First-principles data

At the HISS+SOC level, Ti3TaZn2C2 (P3m1) shows a calculated band gap of 0.00 eV.
According to r2SCAN+D3(BJ), VMoS4 (C2/m) has a calculated band gap of 0.00 eV.
According to hybrid DFT (HSE06), YbYO4 (Cm) (remark: 4f levels left out) has a calculated band gap of 5.92 eV.
According to hybrid DFT (HSE06), In6N4PAs (P3m1) (biaxially strained by +1% in the (0001) plane) has a calculated band gap of 0.00 eV.
At the HISS+SOC level, Hg3Zn5S6Te2 (P3m1) shows a calculated band gap of 0.66 eV.
According to PBEsol+DMFT, Co2NiCu (P21/m) (+1.5% strain applied along the [100] axis) has a calculated band gap of 0.00 eV.
According to DFT (r2SCAN), Pt4CoRhCu8 (P2/m) has a calculated band gap of 0.00 eV.
At the hybrid DFT (HSE06) level, L21 Cu2MnSn (tetrahedral magnetic structure) shows a calculated band gap of 0.00 eV.
According to PBEsol+DMFT, In2MnZnF6 (Fm-3m) (-3% strain applied along the [110] axis) has a calculated band gap of 3.48 eV.
According to MGGAC, Hf4Pd2AgAu5 (I4mm) (I4mm ordered phase, 50% dissimilar pairs) has a calculated band gap of 0.00 eV.
At the hybrid DFT (HSE06) level, γ-Si3N4 (Fd-3m) (+3% biaxial strain in the (111) plane) shows a calculated band gap of 3.99 eV. Measurements on unstrained Si3N4 (cubic spinel, Fd-3m) find a band gap of 4.8 eV (powder, soft X-ray absorption and emission spectroscopy).
At the WC level, Na3Ba3P2Bi (P-62m) (pressure: 3 GPa) shows a calculated band gap of 0.66 eV.
At the DFT (PBEsol) level, LaFeSe3 (Pnma) (spins alternating (001) planes) shows a calculated band gap of 0.00 eV.
According to DFT (PBEsol), CoPt6Mn5 (Cmmm) has a calculated band gap of 0.00 eV.
At the DFT (PBEsol) level, NiAg3 (I4/mmm) shows a calculated band gap of 0.00 eV.
According to DFT (LDA), CdMnTe2 (Cm) (+2% biaxial strain in the (001) plane, other dimensions held) has a calculated band gap of 0.90 eV. When unstrained CdMnTe2 (alloy, F-43m) is measured, the band gap is 2.1 eV (293 K, optical absorption edge).